{"formula": "ScHfAs2", "sg": "I4_1/amd, No. 141", "xc": "DFT-r2SCAN", "CIE 1976 lightness": 66, "CIELAB a*": -1, "b* (CIELAB color)": -3, "CIELAB chroma": 3}
{"formula": "Ba3NpTi2O9", "sg": "P-3m1", "xc": "r2SCAN+U", "number of 3d electrons per titanium atom in filled states": 1.9, "occupied Ti 3d band center relative to the valence band maximum [eV]": -4.05, "number of 2p electrons per oxygen atom in filled states": 5.0, "occupied O 2p band center relative to the valence band maximum [eV]": -3.13}
{"formula": "YMn12C6", "sg": "R-3m", "xc": "DFT-r2SCAN", "DOS at the Fermi level [per eV per atom]": 0.39}
{"formula": "CsLi2TeI", "sg": "I4mm, No. 107", "xc": "r2SCAN+rVV10", "number of 5p electrons per cesium atom in filled states": 6.0, "occupied Cs 5p band center relative to the valence band maximum [eV]": -8.15, "number of 5s electrons per tellurium atom in filled states": 1.8, "occupied Te 5s band center relative to the valence band maximum [eV]": -9.19, "number of 5p electrons per tellurium atom in filled states": 5.4, "occupied Te 5p band center relative to the valence band maximum [eV]": -0.57}
{"formula": "R-Nb2O5", "xc": "DFT-r2SCAN", "Pugh's ratio B/G": 2.88, "speed of longitudinal sound waves [km s⁻¹]": 7.19, "shear-wave speed c_s [km s⁻¹]": 3.51, "mean sound speed [km s⁻¹]": 3.94, "Debye temperature (Θ_D) [K]": 486, "κ_ph,min [W/(m·K)]": 1.4}
{"formula": "Mg8Pt2Zn", "sg": "Immm, No. 71", "xc": "DFT-r2SCAN", "bandwidth of hyperbolic dispersion [eV]": 0.00, "average imaginary part of the interband relative permittivity (800–2500 nm)": 50}
{"formula": "La4GeSbTe2", "sg": "P2/m, No. 10", "xc": "r2SCAN+rVV10", "N_5d(E_F) of La in states/(eV·La atom)": 0.43, "N_4f(E_F) of La in states/(eV·La atom)": 0.061, "N_4s(E_F) of Ge in states/(eV·Ge atom)": 0.001, "N_4p(E_F) of Ge in states/(eV·Ge atom)": 0.10, "N_5s(E_F) of Sb in states/(eV·Sb atom)": 0.001, "N_5p(E_F) of Sb in states/(eV·Sb atom)": 0.063}
{"formula": "TaCo4Ir", "sg": "F-43m", "xc": "DFT-r2SCAN", "Ta local moment [Bohr magnetons]": -0.28, "Co local moment [Bohr magnetons]": 1.94, "Ir local moment [Bohr magnetons]": 0.53}
{"formula": "RhPd2AgIn4", "sg": "R-3m, No. 166", "xc": "DFT-r2SCAN", "volume-normalised absorption cross-section of a small spherical particle in water over 400–700 nm [μm²/μm³]": 24, "volume-normalised absorption cross-section of a small spherical particle in water over 700–1350 nm [μm²/μm³]": 6.0}
{"formula": "anatase TiO2", "sg": "I41/amd", "xc": "DFT-r2SCAN", "electric field gradient (EFG) V_zz at titanium nuclei [×10²¹ V/m²]": 1.14, "(V_xx − V_yy)/V_zz at the Ti site": 0.00, "Ti quadrupolar coupling constant C_Q (absolute value) [MHz]": 6.80, "highest NQR transition frequency for Ti [MHz]": 1.46, "electric field gradient (EFG) V_zz at oxygen nuclei [×10²¹ V/m²]": 1.91, "(V_xx − V_yy)/V_zz at the O site": 0.54, "experimental value": "quadrupole coupling = 4.79 MHz (for Ti, for ⁴⁹Ti, at room temperature, by nuclear magnetic resonance, on a powder); TiO2 (P42/mnm): field gradient asymmetry = 0.19 (for Ti, at room temperature, by nuclear magnetic resonance, on a powder)"}
{"formula": "Ni2Ru2Ir5", "sg": "P-1", "xc": "DFT-r2SCAN", "450 nm reflectance [%]": 74, "550 nm reflectance [%]": 75, "633 nm reflectance [%]": 78, "650 nm reflectance [%]": 78}
{"formula": "CaFeIr", "sg": "Imma, No. 74", "xc": "DFT-r2SCAN", "N_3d(E_F) of Ca in states/(eV·Ca atom)": 0.36, "N_3d(E_F) of Fe in states/(eV·Fe atom)": 0.76, "N_5d(E_F) of Ir in states/(eV·Ir atom)": 0.45}